First-principles data

Within HSE06, a (100)-oriented TaHfScO₆ surface (P4₂nm) (9.6 Å film) is found to have a computed energy band gap of 5.34 eV.
a (010)-oriented CuIr₂Sr₂Si₃ surface (Amm2) (10.5 Å film) was studied in PET-OMat-S (machine-learned potential), where its surface energy per unit area equals 1.11 J m-2.
The (010) surface of HfNbNiSi2 (C2/m) (5.7 Å film) was studied in r2SCAN+rVV10, where its electronic density of states near the Fermi level (within about 0.2 eV) equals 0.789 states/eV per atom.
Within PBEsol, the (10-10) surface of Zr3Ir2RhGa3 (P-62m) (12.4 Å film) is found to have a surface energy per unit area of 2.27 J m-2.
Within r²SCAN, the neutral titanium vacancy (V_Ti) (site 2 of 2) in ordered Hf₀.₂Ti₀.₈C (R-3m) (40-atom cell) is found to have an electronic density of states near the Fermi level (within about 0.4 eV) of 0.244 states/eV per atom.
Within HSE06, Ag substituting for W in Ba2WO5 (Pnma) (1 in 4) is found to have a computed largest gap near EF of 1.927 eV, a computed energy gap between occupied and unoccupied states of 0.475 eV, a cell spin magnetic moment of 1 Bohr magnetons and a maximum atom-resolved spin moment of 0.836 Bohr magnetons. Experiment gives undoped Ba2WO5 (Pnma) a band gap of 3.9 eV (powder, UV-vis diffuse reflectance).
Within r²SCAN, Zr₃As₂ (Pnma) is found to have an electronic density of states near the Fermi level (within about 0.4 eV) of 0.503 states/eV per atom.
Within r²SCAN, Ga₃Al₂N₃As₂ (C2) is found to have a heat of formation of -0.65 eV atom⁻¹.
a (11-20)-oriented Zn₂MgN₂ surface (P-3m1) (8.3 Å film) was studied in HSE06, where its ionisation energy equals 5.12 eV.
Within HSE06, Zn₃CdMg₃O₇ (Cm) is found to have a computed largest gap near EF of 2.858 eV and a computed energy gap between occupied and unoccupied states of 2.858 eV.
a (101)-oriented In₃Sc₂La surface (P4/mmm) (10.3 Å film) was studied in PBEsol, where its WF equals 3.51 eV.
Within r²SCAN, silicon substituting for germanium (Si_Ge) in TiGeN₂O (Cc) (1 in 6) is found to have a ΔE_sub of -2.84 eV.